CrGa4 (space group C2/m), -2% equibiaxial strain in (001) by PBE -> total magnetic moment per atom 0.0 μB per atom
TaVCrC (space group P-3m1) by PBE (remark: doubtful: it includes the strain energy of another functional's geometry) -> formation energy from the elements -0.1 eV atom⁻¹
Li2NiAlO4 (space group C2/m), +3% equibiaxial strain in (001) by PBE -> computed bandgap energy 0.0 eV
Nb3Mo3C4 (space group P4mm), at 2.5 GPa by LDA -> N(E) within ~0.2 eV of E_F 0.486 states/eV per atom
nickel monosilicide (space group Pmmn), +2.4% strain along [010], no Poisson relaxation by LDA -> minimum optical phonon frequency ω_min at the Γ point (imaginary modes negative) 181.2 cm⁻¹
FeNiB2 (space group Amm2), uniaxially strained by +0.75% along [100] by PBE -> lattice constant a 3.018 Å, unit-cell edge length b 2.903 Å, lattice constant c 7.335 Å, mass per unit volume 7.036 g/cc, mean NN distance 1.966 Å, smallest first-neighbour distance of iron 2.114 Å
Si (space group Pm-3m) by r2SCAN -> cell volume per atom 16 A^3/atom [experimental value: Si (Fd-3m): volume = 20.02 Å³/atom (298 K, diffraction)]
AlSbP2F2 (space group P2/m) by PBEsol -> N(E) within ~0.2 eV of E_F 0.270 states/eV per atom
Sc3In2N5 (space group Immm), at 20 GPa by LDA -> cell volume per atom 11 A^3/atom
B1 hafnium carbide by PBEsol -> N(E) within ~0.2 eV of E_F 0.143 states/eV per atom, isotropic shear modulus μ (Hill approximation) 192.3 GPa, Young's modulus (Voigt–Reuss–Hill average) 461.1 GPa, stiffness matrix element C11 553.7 GPa, stiffness matrix element C12 106.1 GPa, stiffness matrix element C44 173.7 GPa [experimental value: shear modulus = 186 GPa (average shear modulus), Young's modulus = 421 GPa (298 K), C11 = 500 GPa, C12 = 114 GPa (B1 NaCl, 298 K), C44 = 180 GPa (B1 NaCl, 298 K)]
Sc2Pt3Si2 (space group Pbam), +0.75% equibiaxial strain in (010) by PW91 -> N(E) within ~0.4 eV of E_F 0.251 states/eV per atom
Sr2HfSnO6 (space group P4/mmm) by PBE -> cell volume per atom 14 A^3/atom
NbMoS4 (space group P-6m2) by rVV10 -> cell volume per atom 19 A^3/atom
HfPtS2Se2 (space group P2/m) by MACE-MPA-0+D3(BJ) (machine-learned potential) -> isotropic shear modulus μ (Hill approximation) 18.67 GPa, Young's modulus (Voigt–Reuss–Hill average) 49.05 GPa
willemite-II silicon nitride (space group I-43d), under an applied pressure of 4 GPa by SevenNet-0 (machine-learned potential) (remark: without LO-TO splitting) -> highest-frequency Γ mode without LO–TO splitting 936 cm⁻¹ [experimental value: Si3N4 (P63/m) at ambient pressure: highest zone-centre phonon = 1047 cm⁻¹ (Raman)]
ordered Ge0.5Si2.5N4 (space group I-4), +0.8% equibiaxial strain in (001) by GFN1-xTB (tight binding) -> total energy per atom referenced to zero strain 1.252 meV/atom, mean biaxial stress (tension positive) 2.356 GPa
Bi5AsSe3Te3 (space group P3m1), +2% biaxial strain in the (0001) plane by PBE+D3(BJ) -> total energy per atom referenced to zero strain 5.137 meV/atom, mean biaxial stress (tension positive) 1.420 GPa
ordered In0.25Ga0.75Te (space group P3m1) by PBE+rVV10L (remark: doubtful: the gap is so narrow that the bands may be inverted) -> harmonic average of the effective mass of holes over crystal directions 0.104 m_0
BeBrCl (space group Ima2), -2% uniaxial strain along [001] by r2SCAN+D3(BJ) -> cell volume per atom 24 A^3/atom
MnPtAs (space group F-43m), in the ferromagnetic phase by MS2 -> computed bandgap energy 0.0 eV
HfZr5N6 (space group P-6m2), +1% biaxial strain in the (10-10) plane by r2SCAN -> lattice constant c 16.61 Å, mass per unit volume 8.181 g/cc, mean NN distance 2.283 Å, smallest first-neighbour distance of zirconium 2.288 Å, maximum first-shell bond length around zirconium 2.323 Å, perpendicular strain ε_⊥ along the (10-10) normal -0.520 %
orthorhombic barium hydride by PBEsol -> minimum optical phonon frequency ω_min at the Γ point (imaginary modes negative) 62.37 cm⁻¹, mean electronic dielectric constant ε_∞ 4.598, directionally averaged long-wavelength refractive index 2.144
SmMn4Ge2 (space group Pnnm) by PBE -> formation energy from the elements -0.3 eV atom⁻¹
MgHgS2 (space group P-4m2), on the lattice of CdHgS2 by PBEsol -> harmonic average of the effective mass of holes over crystal directions 0.327 m_0, isotropic shear modulus μ (Hill approximation) 18.30 GPa, Young's modulus (Voigt–Reuss–Hill average) 48.58 GPa, stiffness matrix element C11 78.73 GPa, stiffness matrix element C12 24.30 GPa
Co3Ta2Si4 (space group P-3m1) by revPBE -> N(E) within ~0.2 eV of E_F 0.443 states/eV per atom
ordered Cd0.75Zn0.25S0.75Se0.25 (space group Pm) by PBEsol -> harmonic average of the effective mass of holes over crystal directions 0.306 m_0
FeCoNi2 (space group P-3m1) by PET-OMat-S (machine-learned potential) -> formation energy from the elements 0.0 eV atom⁻¹
Pb2BiNbO6 (space group P4/mmm) by MACE-MPA-0 (machine-learned potential) -> cell volume per atom 16 A^3/atom
CuHg3 (space group I4/mmm) by MACE-MPA-0 (machine-learned potential) -> energy per atom referenced to the Pm-3m structure -4.57 meV/atom
ordered CuMnAs0.5Sb0.5 (space group P4mm) by PET-OMat-S (machine-learned potential) (remark: not the ground state) -> isotropic shear modulus μ (Hill approximation) 48.06 GPa, Young's modulus (Voigt–Reuss–Hill average) 125.3 GPa, stiffness matrix element C11 150.9 GPa, stiffness matrix element C12 97.43 GPa, stiffness matrix element C13 65.94 GPa, stiffness matrix element C33 195.6 GPa
MnNi3 (space group P4/mmm) by PBE (remark: not the ground state) -> formation energy from the elements 0.0 eV atom⁻¹
Cu2FeGeS4 (space group Fmm2) by PBE -> cell volume per atom 19 A^3/atom [experimental value: Cu2FeGeS4 (I-42m): volume = 18.63 Å³/atom (diffraction)]